NaIrTe2 [P63/mmc], +0.75% biaxial strain in the (0001) plane
functional: DFT (r2SCAN)
remark: without LO-TO splitting
top zone-centre optical mode: 177 cm^-1

Cd3 Mg1 Se1 Te3 [R3m]
functional: DFT-PBEsol
remark: without LO-TO splitting
top zone-centre optical mode: 249 cm^-1

beta-silicon nitride [P6_3/m], uniaxial [11-20] strain of -2.25%, laterally clamped
functional: DFT-PBEsol
remark: without LO-TO splitting
top zone-centre optical mode: 1065 cm^-1
measured: unstrained Si3N4 (P63/m): highest zone-centre phonon = 1047 cm⁻¹ (Raman)

Ge1 Ni1 Pd1 [P4/nmm], (110) biaxial strain, ε_∥ = +1.5%, ε_⊥ = 0
functional: hybrid DFT (HSE06)
remark: without LO-TO splitting
top zone-centre optical mode: 288 cm^-1